Compound & Space group & Case & Method & Cell volume per atom [Å³/atom] & observed \\
\hline
Mn3Al & Pm-3n & - & DFT (PBE) & 11.8 & - \\
CeScO3 (cerium scandate) & Pnma, orthorhombic & - & r2SCAN+U & 13.2 & - \\
LaIn2 & Imma & no spin & r2SCAN meta-GGA & 28.5 & - \\
Ca3PbSe4 & P4/mmm & - & vdW-DF-cx & 26.5 & - \\
RbGd2F7 & C2/m & - & DFT (PBE) & 15.6 & - \\
InTlTeSe & Ima2, orthorhombic & - & rev-vdW-DF2 & 30.7 & - \\
Al3SbTe6 & P31m, trigonal & - & r2SCAN+rVV10 & 33.8 & - \\
IrSrBa2O6 & C2/m, monoclinic & - & DFT (PBE) & 16.0 & IrSrBa2O6 (R-3m): volume = 15.63 Å³/atom (298 K, diffraction) \\
BeBF5 & P6_3mc, hexagonal & - & r2SCAN meta-GGA & 17.5 & - \\
Cr3HC2O2 & P-6m2, hexagonal & - & DFT (PBE) & 8.1 & - \\
NaCu3Ru4O12 & Im-3 & - & r2SCAN meta-GGA & 10.1 & volume = 10.16 Å³/atom (diffraction) \\
BaNd2CuO5 & P4/mbm & - & r2SCAN meta-GGA & 14.6 & volume = 14.49 Å³/atom (diffraction) \\